CdZnS2 (space group P3m1) by DFT (PBEsol) => mean atomic volume 21.9 Å³ per atom
monoclinic CdCu2SSe3Si (space group No. 8) by PBE0 => mean atomic volume 21.8 Å³ per atom
CaCdCu4O6 (space group Pmm2), -1.5% biaxial strain in the (100) plane by r²SCAN+SOC => mean atomic volume 11.7 Å³ per atom
CuAsSe (space group P-3m1) by OFR2 => mean atomic volume 21.2 Å³ per atom; vs lab value: CuAsSe (Pbcn): volume 21.29 Å³/atom (diffraction)
orthorhombic BrCl5CsSiTl (space group No. 44) by SevenNet-0 (machine-learned potential) => mean atomic volume 31.3 Å³ per atom
InGa7Se6S2 (space group P3m1), +2% uniaxial strain along [11-20] by HSE06+D3(BJ) => mean atomic volume 23.6 Å³ per atom
orthorhombic AsNi5 (space group No. 65) by HSE06 hybrid DFT (remark: doubtful) => mean atomic volume 11.4 Å³ per atom
monoclinic MgO2Zn (space group No. 12), at 5 GPa by r2SCAN meta-GGA => mean atomic volume 9.3 Å³ per atom